Q: What does LDA give for rhombohedral CdMgSSe (space group R3m, rhombohedral)?
A: The volume is 24.6 Å³ per atom.

Task: estimate the PBEsol result for rhombohedral GaAlO3 (space group R3c, rhombohedral).
Answer: volume 9.2 Å³ per atom

Q: What does PET-OMat-S (machine-learned potential) give for tetragonal CoNiCu (space group I4mm, tetragonal) (ε_biax = -1% in the (100) plane)?
A: The volume is 11.0 Å³ per atom.

Q: What does PBEsol give for hexagonal ZrSiC2 (space group P63mc, hexagonal)?
A: The volume is 13.2 Å³ per atom.

Task: estimate the LDA result for PbHgS2 (space group R3m) (at 1.5 GPa).
Answer: volume 21.8 Å³ per atom

Task: estimate the RPBE result for trigonal In2NP (space group P3m1, trigonal).
Answer: volume 22.0 Å³ per atom

Q: What does LDA give for TiSe (space group P63/mmc)?
A: The volume is 16.2 Å³ per atom.
In the lab, it shows a volume of 17.06 Å³/atom (diffraction).

Q: What does PBE+D3(BJ) give for orthorhombic SnZrGe2Se8 (space group Pmm2, orthorhombic)?
A: The volume is 23.9 Å³ per atom.

Task: estimate the PET-OMat-S (machine-learned potential) result for Ba3SeTe2 (space group P3m1) (P3m1 order with 12% unlike pairs).
Answer: volume 42.2 Å³ per atom

Q: What does PET-OMAD-S (machine-learned potential) give for cubic Li8S3O (space group Pm-3m, cubic) (ε_biax = +0.75% in the (001) plane)?
A: The volume is 13.3 Å³ per atom.

Q: What does CHGNet 0.3.0 (machine-learned potential) give for orthorhombic LiTiWO5 (space group Amm2, orthorhombic) (-1.5% axial strain in the [001] direction)?
A: The volume is 12.0 Å³ per atom.

Q: What does LDA give for tetragonal Sr2CdInBi4 (space group I-4m2, tetragonal)?
A: The volume is 29.1 Å³ per atom.

Q: What does PET-OMat-S (machine-learned potential) give for SrCoSeO2 (space group P4/mmm)?
A: The volume is 16.3 Å³ per atom.

Q: What does r2SCAN give for monoclinic Y2TaNbO8 (space group P2, monoclinic) (external pressure of 12 GPa)?
A: The volume is 11.5 Å³ per atom.

Task: estimate the r2SCAN result for BaPCl (space group Cc) (-1% biaxial strain in the (001) plane).
Answer: volume 30.8 Å³ per atom

Task: estimate the PBE result for MnSe (space group I-4m2) (-1% biaxial strain in the (110) plane).
Answer: volume 24.3 Å³ per atom
As measured, unstrained MnSe (P63mc) has a volume of 24.70 Å³/atom (diffraction).

Q: What does PBE give for orthorhombic LaSc6AlN8 (space group Pmm2, orthorhombic)?
A: The volume is 12.1 Å³ per atom.

Task: estimate the r²SCAN+rVV10+SOC result for trigonal Te (external pressure of 1.5 GPa).
Answer: volume 32.5 Å³ per atom
Measurements on Te (P3221) at ambient pressure find a volume of 33.77 Å³/atom (diffraction).

Q: What does PET-OMat-S (machine-learned potential) give for PdPt3Ni4Si8 (space group Pm) (at 5 GPa)?
A: The volume is 13.4 Å³ per atom.

Q: What does PBE give for tetragonal Rb2Sn2H5Br (space group P4/mmm, tetragonal) (external pressure of 1 GPa)?
A: The volume is 21.3 Å³ per atom.

Task: estimate the PBE result for tetragonal MgCoPCl (space group I-4m2, tetragonal) (remark: not the ground state).
Answer: volume 18.1 Å³ per atom

Q: What does SevenNet-l3i5 (machine-learned potential) give for orthorhombic Sr2SnTiO6 (space group Pmm2, orthorhombic)?
A: The volume is 13.2 Å³ per atom.

Task: estimate the PBE result for trigonal Ni2In2Bi (space group P3m1, trigonal).
Answer: volume 20.1 Å³ per atom

Task: estimate the PET-OMAD-S (machine-learned potential) result for tetragonal MgZnO2 (space group I41/amd, tetragonal) (-0.5% axial strain in the [100] direction).
Answer: volume 9.5 Å³ per atom

Q: What does rev-vdW-DF2 give for orthorhombic GeS (space group Pnma) (-0.5% biaxial strain in the (100) plane)?
A: The volume is 20.6 Å³ per atom.
When unstrained GeS (Pnma) is measured, the volume is 20.54 Å³/atom (diffraction).

Q: What does EAM (force field) give for cubic TiCo (space group Pm-3m, cubic)?
A: The volume is 14.2 Å³ per atom.

Q: What does r2SCAN give for cubic Cs3YBr6 (space group Fm-3m, cubic) (external pressure of 6 GPa)?
A: The volume is 37.0 Å³ per atom.

Q: What does EAM (force field) give for Fe3Co2Ni7 (space group Pmmm) (-3% biaxial strain in the (001) plane)?
A: The volume is 10.9 Å³ per atom.

Q: What does EAM (force field) give for tetragonal Al2Pt (space group I4/mcm, tetragonal) (remark: doubtful: it relaxed to a cell whose proportions differ from the given one's by over 8%)?
A: The volume is 16.7 Å³ per atom.
Experiment gives Al2Pt (Fm-3m) a volume of 17.20 Å³/atom (diffraction).

Q: What does r2SCAN give for tetragonal TaTe4 (space group P4/mcc, tetragonal) (ε_biax = -3.6% in the (001) plane)?
A: The volume is 28.5 Å³ per atom.
Experiment gives unstrained TaTe4 (P4cc) a volume of 28.89 Å³/atom (diffraction).

Task: estimate the PBE+U result for orthorhombic Sr3CdMn4O8 (space group Pmmm, orthorhombic).
Answer: volume 14.3 Å³ per atom

Q: What does PET-OMat-S (machine-learned potential) give for trigonal GaScN2 (space group P3m1, trigonal)?
A: The volume is 13.2 Å³ per atom.